DFT results

crystal  space group  system  functional  remark  result  lab value
HfZrO4  I41md  Sb substituting for Hf, 1 in 4  r²SCAN+rVV10  -  theoretical largest energy gap near the Fermi level 2.440 eV; theoretical HOMO-LUMO gap 0.416 eV  -
Zn3V2O8  Cmce  Ag substituting for Zn (site 2 of 2), 1 in 6  HSE12  -  theoretical largest energy gap near the Fermi level 2.477 eV; theoretical HOMO-LUMO gap 2.477 eV; cell spin magnetic moment 1 Bohr magnetons; largest local magnetic moment (spin contribution) 0.573 Bohr magnetons  undoped Zn3V2O8 (Cmce): band gap 2.96 eV (powder, UV-vis absorption edge with integrating sphere)
Zn₄SSeTe₂  Pmm2, no. 25  neutral sulfur-site vacancy, supercell size: 32 atoms  HISS  -  theoretical largest energy gap near the Fermi level 2.547 eV; theoretical HOMO-LUMO gap 2.547 eV  -
Cs₄Tl₂Rh₂BrCl₁₁  Pm, no. 6  middle dopant–dopant configuration  DFT-HSE06  -  theoretical largest energy gap near the Fermi level 2.728 eV; theoretical HOMO-LUMO gap 2.728 eV; pairwise interaction energy ΔE_int (positive = repulsive) -0.003 eV  -
rutile SnO₂  P4₂/mnm, no. 136  chromium atom occupying a tin lattice site, 1 out of 8  r²SCANh  doubtful  theoretical largest energy gap near the Fermi level 1.569 eV  undoped SnO2 (P42/mnm): band gap 3.5 eV (approximate)
Ta₂RuNiSi₂  R3m, no. 160  neutral ruthenium-site vacancy, supercell size: 24 atoms  DFT-HSE06  -  theoretical largest energy gap near the Fermi level 0.518 eV; theoretical HOMO-LUMO gap 0.000 eV  -
TiC₂O₆  P2₁/c, no. 14  -  DFT-PBEsol  -  theoretical largest energy gap near the Fermi level 1.861 eV; theoretical HOMO-LUMO gap 1.861 eV  -
Cu2O  Pn-3m  Sb substituting for Cu, 1 in 16  HSEsol  doubtful: the moment doesn't fit the electron count, so bands are partly filled on this k-mesh  theoretical largest energy gap near the Fermi level 0.224 eV; theoretical HOMO-LUMO gap 0.000 eV; cell spin magnetic moment 1.5 Bohr magnetons; largest local magnetic moment (spin contribution) 0.518 Bohr magnetons  undoped Cu2O (cuprite, Pn-3m): band gap 2.1 eV
SnPt₃S₂Se₆  -  neutral selenium-site vacancy (site 2 of 6) in a sheet, supercell size: 36 atoms  DFT-HSE06  doubtful  theoretical largest energy gap near the Fermi level 0.935 eV; theoretical HOMO-LUMO gap 0.935 eV  -
WMoS₃Se  Pmc2₁, no. 26  -  HISS  -  theoretical largest energy gap near the Fermi level 1.572 eV; theoretical HOMO-LUMO gap 1.572 eV  -
scheelite-type LuVO4  I41/a  Ti substituting for Lu, 1 in 4  DFT-HSE06  doubtful  theoretical largest energy gap near the Fermi level 1.857 eV  undoped LuVO4 (I41/amd): band gap 3.87 eV (luminescence excitation spectra)
2H-ScCuO₂  P6₃/mmc, no. 194  gallium atom occupying a copper lattice site, 1 out of 8  DFT-PBEsol  -  theoretical largest energy gap near the Fermi level 1.046 eV; theoretical HOMO-LUMO gap 1.046 eV  undoped ScCuO2 (phase not stated): band gap 3.5 eV